Computed values

Compound & Symmetry & System & Functional & Remark & Result & measured \\
\hline
Zr₂Se₃S & - & 2D sheet & GGA-PBE & - & conduction band minimum below the vacuum level 5.21 eV & - \\
SnMg₂SiN₄ & Ama2, no. 40 & - & MACE-MPA-0 (machine-learned potential) & - & Hill shear modulus 71.61 GPa; aggregate Young's modulus Y (VRH) 184.1 GPa; largest normal-mode wavenumber at the simulation cell's Brillouin-zone center 799.0 1/cm; total-energy difference E − E(ordered I-4) 45.68 meV per atom; Poisson's ratio from the Hill-averaged bulk and shear moduli 0.285; aggregate compressional wave velocity V_P 7.610 km s⁻¹ & - \\
FeSi-type ruthenium monosilicide & - & - & GGA-PBEsol & - & bulk modulus 228 GPa & - \\
AuCu₃ intermetallic & R-3m, no. 166 & - & GGA-PBEsol & - & cell length a 2.694 Å; cell parameter along the c axis 24.96 Å; crystal density 12.31 g/cc; mean NN distance 2.540 Å & - \\
In3PAsSb & Cm & -3.6% biaxial strain in the (001) plane & revPBE & - & theoretical band gap E_g 0.00 eV & - \\
WC-type NbN & P-6m2 & - & PET-OMat-S (machine-learned potential) & - & average volume per atom 11.1 A^3/atom & volume 10.44 Å³/atom (diffraction) \\
sodium mercury bromide (NaHgBr₂) & R-3m, no. 166 & - & PET-OMat-S (machine-learned potential) & - & wavenumber of the lowest-lying optical phonon at the Brillouin zone centre (negative if imaginary) 32.18 1/cm & - \\
RuPdNi2Si4 & Pm & +1.5% uniaxial strain along [010] & GGA-PBEsol & - & D(E) averaged from about 0.2 eV below to about 0.2 eV above E_F 0.273 states/eV per atom; E_strain 1.207 meV per atom; uniaxial stress (+ tensile, − compressive) 1.689 GPa & - \\
SnMoTe4 & P2/m & - & rev-vdW-DF2 & - & D(E) averaged from about 0.2 eV below to about 0.2 eV above E_F 0.667 states/eV per atom & - \\
Mg₂GeHfO₆ & R3, no. 146 & - & mBJ & - & CBM effective mass 0.61 m₀ & - \\
W₄TaCN₄ & P-6m2, no. 187 & +2% (0001) biaxial strain & GGA-PBE & - & E_strain 17.06 meV per atom; mean in-plane stress σ_∥ (positive = tensile) 12.64 GPa & - \\
Ni₂GeSi & Pmn2₁, no. 31 & - & DFT-LDA & doubtful: it includes the strain energy of another functional's geometry & ΔE_f -0.46 eV/atom & - \\
Fe₄CoPd intermetallic & Pm, no. 6 & - & PW91 & - & net spin moment 2.05 μB/atom & - \\
Hf₃Ge₃N₈ & R3, no. 146 & - & PET-OMAD-S (machine-learned potential) & - & ΔE_f -0.78 eV/atom & - \\
lead zirconium titanium oxide (Pb₃ZrTi₂O₉) & Pm, no. 6 & uniaxial strain ε = -1% along [010] & GGA-PBEsol & - & E_strain 0.598 meV per atom; uniaxial stress (+ tensile, − compressive) -1.403 GPa & - \\
GeSi₃ & P3m1, no. 156 & (10-10) biaxial strain, ε_∥ = +2%, ε_⊥ = 0 & SevenNet-0 (machine-learned potential) & without LO-TO splitting & highest-frequency Γ mode without LO–TO splitting 384 1/cm & Si0.75Ge0.25 (diamond-type random alloy, Fd-3m): highest zone-centre phonon 502 cm⁻¹ (film, 300 K, Raman scattering) \\